DFT results

trigonal tellurium [P3$_2$21] by DFT-LDA (remark: doubtful: it includes the strain energy of another functional's geometry) -> relative energy vs. the Pm-3m polymorph -16.93 meV/atom
ZrSSe [P3m1] by HSE06@PBE -> calculated E$_g$ (direct) 2.278 eV
Sr3Fe2O5 [Immm], +1% biaxial strain in the (001) plane, other dimensions held by HSEsol -> maximum local spin moment 3.355 μ_B [measured: unstrained Sr3Fe2O5 (Immm): ordered moment = 2.76 μB (for Fe, 1.4 K, neutron powder diffraction)]
InAl$_3$PAs$_3$ [Pm] by GFN1-xTB (tight binding) -> mean atomic volume 22.6 Å3/atom
B$_2$NP [Cm], under biaxial strain of +1.5% in the (001) plane, other dimensions fixed by GFN1-xTB (tight binding) -> m$_h$* (harmonic average over directions) 0.464 m0, E(ε) − E(0) 6.666 meV/atom, ⟨σ$_∥$⟩ (tension positive) 7.726 GPa
LuTaS$_4$ [P-4m2] by revPBE -> mean atomic volume 21.2 Å3/atom
TlAlF4 [P4/mmm], -1.5% uniaxial strain along [001] by GGA-PBEsol (remark: without LO-TO splitting) -> highest Γ-point phonon frequency 639 cm^-1
Ru5Pt3 [Pmm2] by GGA-PBE -> mean atomic volume 14.5 Å3/atom
Th$_2$BiN$_2$ [I4/mmm] by r²SCAN -> formation enthalpy -1.73 eV atom⁻¹
RbKH$_4$N$_2$ [Pm] by DFT-LDA -> formation enthalpy -0.54 eV atom⁻¹
LiVF3 [R-3], -1% biaxial strain in the (0001) plane by WC -> maximum local spin moment 2.198 μ_B
ZnTiCS [R3m] by r²SCAN -> m$_h$* (harmonic average over directions) 0.957 m0
cubic strontium titanate [Pm-3m] by GGA-PBE -> calculated E$_g$ (direct) 2.174 eV [measured: smallest direct gap = 3.75 eV (cubic perovskite)]
HfNbSe$_4$, 2D form, uniaxial strain of -0.5% in the sheet plane, transverse to the shortest primitive vector by PBEsol+SOC (remark: doubtful) -> electronic density of states near the Fermi level (within about 0.2 eV) 0.427 states/eV per atom
TiRuNi2Si8 [P2/m], at 4 GPa by r²SCAN -> electronic density of states near the Fermi level (within about 0.4 eV) 0.245 states/eV per atom
MgIr$_4$O$_8$ [R3m] by WC -> electronic density of states near the Fermi level (within about 0.4 eV) 0.579 states/eV per atom
kesterite CZTS, -1.6% (001) biaxial strain by r²SCAN -> E(ε) − E(0) 2.969 meV/atom, ⟨σ$_∥$⟩ (tension positive) -1.447 GPa
SrNi$_2$As$_2$ [I4/mmm] by r²SCAN -> minimum optical phonon frequency ω$_{min}$ at the Γ point (imaginary modes negative) -36.95 cm^-1
MgGaAlO$_4$ [Imma], uniaxial strain ∥ [100]: -2.4% by GGA-PBEsol (remark: doubtful) -> m$_h$* (harmonic average over directions) 1.843 m0
LaYO3 [P3m1], on the lattice of LaScO3 by GGA-PBE -> mean nearest-neighbour distance 2.295 Å, average distance from the Y site to its 4 nearest neighbors 2.202 Å
cubic perovskite strontium hafnate by GGA-PBEsol (remark: doubtful) -> m$_h$* (harmonic average over directions) 1.209 m0
NaAgCl$_2$ [P4/mmm] by PET-OMat-S (machine-learned potential) -> G$_H$ 11.65 GPa, Young's modulus E in the Hill approximation 31.18 GPa, single-crystal elastic constant C11 47.05 GPa, single-crystal elastic constant C12 25.62 GPa, single-crystal elastic constant C13 22.60 GPa, single-crystal elastic constant C33 52.67 GPa
PbSi$_2$Ge$_3$ [I-4m2], I-4m2 ordered phase by GGA-PBE -> electronic density of states near the Fermi level (within about 0.4 eV) 0.134 states/eV per atom
MgHfO$_3$ (magnesium hafnate) [I4/mcm] by AM05 -> calculated bandgap energy 2.13 eV
LiCoF4 [P21/c], spins ferromagnetic by GGA-PBEsol -> maximum local spin moment 3.102 μ_B [measured: LiCoF4 (P21/c): ordered moment = 3.62 μB (for Co, at 2 K, by neutron diffraction, on a powder)]
Hf$_2$ZrSiO$_8$ [Amm2], at the lattice parameters of Hf$_2$ZrTiO$_8$ by GGA-PBEsol -> mean nearest-neighbour distance 1.947 Å, average distance from the Si site to its 4 nearest neighbors 1.859 Å
MoTe$_2$ (molybdenum ditelluride), 2D form, uniaxial strain of +2% in the sheet plane, transverse to the shortest primitive vector by PET-MAD-S 1.6 (machine-learned potential) -> E(ε) − E(0) 3.337 meV/atom, σ$_{2D}$ (uniaxial, tensile positive) 1.516 N/m
AlB$_5$N$_5$As [Cm] by PET-OMat-S+D3(BJ) (machine-learned potential) (remark: without LO-TO splitting) -> highest Γ-point phonon frequency 1409 cm^-1
Ti$_2$CN [P4/mmm] by GGA-PBEsol -> formation enthalpy -1.46 eV atom⁻¹
Ru$_2$CoNiAl$_4$ [R-3m], uniaxial strain ∥ [0001]: +1.2% by GGA-PBE -> calculated bandgap energy 0.00 eV
Zr$_5$AsPTe$_4$ [R3m], +2% (0001) biaxial strain by PBE+D3(BJ) -> relative change in the (0001) interplanar spacing -1.722 %
FeCoPtNi [Pmmm], P = 1.5 GPa by GGA-PBE -> electronic density of states near the Fermi level (within about 0.2 eV) 0.673 states/eV per atom, spin polarisation in the vicinity of the Fermi level -52.48 %, maximum local spin moment 2.881 μ_B